formula  symmetry  case  theory  remark  result  lab value
B5N4P  I-4  -  PET-OMat-S (machine-learned potential)  -  bulk modulus 290 GPa  -
Al3As2InP2  R3m  -  PBEsol  -  volume 23 Å^3/atom  -
Ga2La  P6/mmm  -  optB88-vdW  -  DOS within ~0.2 eV of E_F 0.539 states/eV per atom; average Fermi velocity 4.567 10⁵ m/s  -
AlAs5GaIn2Sb  Cm  +4.5% uniaxial strain along [001]  PBEsol  -  lowest Γ-point phonon frequency excluding acoustic modes (imaginary reported as negative) 38.74 cm^-1  -
GeMn2Se4  Cmmm  -  HSE06  not the ground state  magnetic moment per atom 0.0 μB per atom  -
MgZnZr  P4/nmm  +3.6% biaxial strain in the (001) plane  BEEF-vdW  -  DOS within ~0.2 eV of E_F 0.746 states/eV per atom; E_strained − E_unstrained 10.34 meV/atom; average in-plane stress (tensile positive) 0.403 GPa  -
BaFS2Y  P4/mmm  -  AM05  doubtful: it includes the strain energy of another functional's geometry  ΔH_f -2.7 eV per atom  -
ferroelectric orthorhombic HfO2  -  -  vdW-DF  -  volume 12 Å^3/atom  HfO2 (P21/c): volume = 11.53 Å³/atom (diffraction)
AgCuScY  P4mm  -  PBEsol  without LO-TO splitting  top zone-centre optical mode 211 cm^-1  -
AgAl3Ti2  Cmmm  -0.75% biaxial strain in the (010) plane  HSE06  -  DOS within ~0.2 eV of E_F 0.279 states/eV per atom; E_strained − E_unstrained 1.264 meV/atom; average in-plane stress (tensile positive) -1.664 GPa  -
AuGaHfPd  F-43m  -  HSE06  -  DOS within ~0.2 eV of E_F 0.298 states/eV per atom; average Fermi velocity 7.992 10⁵ m/s  -
Co3Si  Fm-3m  -  PET-OMat-S (machine-learned potential)  -  lowest Γ-point phonon frequency excluding acoustic modes (imaginary reported as negative) 212.0 cm^-1  -
α-Sn  -  at 1 GPa  HSE06  -  theoretical bandgap energy 0.0 eV  Sn (α (gray tin), Fd-3m) at ambient pressure: band gap = 0.0 eV (zero-gap)
Y3Rh2Ag  P4/mmm  on the lattice of Sc3Rh2Ag  r²SCAN  -  ρλ along the c-axis 16.28 10⁻¹⁶ Ω m²  -
Ca4PCl5  C2/m  -  DD-PBE0  -  theoretical lowest direct band-gap energy E_dir 3.926 eV  -
As4CdMgSn2  I-4  -  PET-OMat-S (machine-learned potential)  -  volume 29 Å^3/atom  -
GeSeSnTe  R3m  at 1.5 GPa  DD-r2SCANH  -  theoretical bandgap energy 0.5 eV  -
HfO6Pb2Ti  Imm2  at 4 GPa  SevenNet-l3i5+D3(BJ) (machine-learned potential)  -  volume 14 Å^3/atom  -
Co3Ir3Ni2Si4  I-42m  -  HSE06  -  ΔH_f -0.3 eV per atom  -
Al2O6Sr3  I4/mmm  +1.6% biaxial strain in the (001) plane, other dimensions held  r²SCAN  -  E_strained − E_unstrained 6.626 meV/atom; average in-plane stress (tensile positive) 5.255 GPa  -
Eu2FeH6  Fm-3m  +0.5% biaxial strain in the (001) plane  PBEsol+SOC  -  maximum spin magnetic moment on a single atom 6.511 Bohr magnetons; maximum absolute local orbital moment 0.386 Bohr magnetons  -
Se5SnZn4  I-4m2  -  PBEsol  -  electron band mass 0.40 mₑ  -
C3TaTi2  P-3m1  -  LDA  -  DOS within ~0.2 eV of E_F 0.258 states/eV per atom  -
2H-Si0.5Ge0.5  -  +3.6% shear strain between [11-20] and [0001]  RS-DDH  -  theoretical bandgap energy 0.7 eV  Si0.5Ge0.5 (alloy, amorphous): optical gap = 1.45 eV (film, hydrogenated a-Si,Ge:H, about 50 at.% Ge, glow discharge, Tauc plot)
MoPd4  R-3m  -0.75% biaxial strain in the (0001) plane  TM  -  DOS within ~0.2 eV of E_F 1.298 states/eV per atom; E_strained − E_unstrained 2.525 meV/atom; average in-plane stress (tensile positive) -3.526 GPa  -
AlCaHfPt2  I-4m2  -  PET-OMAD-S (machine-learned potential)  -  ΔH_f -0.9 eV per atom  -
BaH6NiZn  P-6m2  -  PBEsol  -  volume 10 Å^3/atom  -
PtRhTi2Zn2  P-6m2  -  r²SCAN  -  bulk modulus 174 GPa  -
AuIr3  R-3m  -  MACE-MPA-0 (machine-learned potential)  -  lowest Γ-point phonon frequency excluding acoustic modes (imaginary reported as negative) 48.40 cm^-1  -
B3P2Sb  Imm2  +3.6% uniaxial strain along [100]  HSE06  -  theoretical bandgap energy 1.2 eV  -
cinnabar-type CdTe  -  -  PET-MAD-S 1.6+D3(BJ) (machine-learned potential)  -  volume 31 Å^3/atom  CdTe (F-43m): volume = 34.01 Å³/atom (diffraction)
Ta4WMoAg2  Amm2  -  PBEsol  without LO-TO splitting  top zone-centre optical mode 218 cm^-1  -